B8 AlAs, at p = 4 GPa
functional: PET-OMat-S (machine-learned potential)
volume: 18 Å³ per atom
experiment: AlAs (F-43m) at ambient pressure: volume = 22.67 Å³/atom (diffraction)

AlBN2 [P-4m2], biaxially strained by -2% in the (100) plane
functional: r²SCAN
volume: 8 Å³ per atom

ScZnGaO4 [R3m], on the lattice of ScZnAlO4
functional: GGA-PBEsol
theoretical smallest direct gap: 2.505 eV

SnCd2Se2Te [P3m1], in the unit cell of SnGe2Se2Te
functional: GGA-PBEsol
theoretical band gap: 0.0 eV

hafnium molybdenum nitride (HfMoN2) [P3m1], in the unit cell of TiMoN2
functional: LAK
density of states within about 0.2 eV of the Fermi level: 0.316 states/eV per atom
mean Fermi velocity: 2.518 10⁵ m/s

tantalum vanadium nitride (TaVN2) [P-6], at p = 4.5 GPa
functional: GGA-PBE
density of states within about 0.4 eV of the Fermi level: 0.238 states/eV per atom

beryllium cobalt oxide (Be5CoO6) [Cm]
functional: r²SCAN
remark: not the ground state
theoretical band gap: 1.2 eV

zinc-blende AlP, biaxially strained by +0.8% in the (001) plane
functional: r²SCAN
remark: without LO-TO splitting
highest zone-center phonon: 437 cm⁻¹
experiment: unstrained AlP (zincblende, F-43m): zone-centre TO phonon = 54.62 meV (300 K)

Pd2Te2SeS [P3m1], P3m1 order with 50% unlike pairs
functional: LDA
volume: 20 Å³ per atom

ordered CdS0.5Se0.5 [P-4m2], under biaxial strain of +3% in the (001) plane, other dimensions fixed
functional: Stillinger-Weber (force field)
energy relative to the unstrained cell: 18.80 meV/atom
mean in-plane stress, positive in tension: 3.626 GPa

scandium tantalum niobium oxide (Sc2TaNbO8) [I-4], biaxially strained by -1% in the (001) plane
functional: GGA-PBEsol
volume: 11 Å³ per atom

titanium tungsten silicide (Ti3WSi8) [Cm]
functional: r²SCAN
density of states within about 0.4 eV of the Fermi level: 0.372 states/eV per atom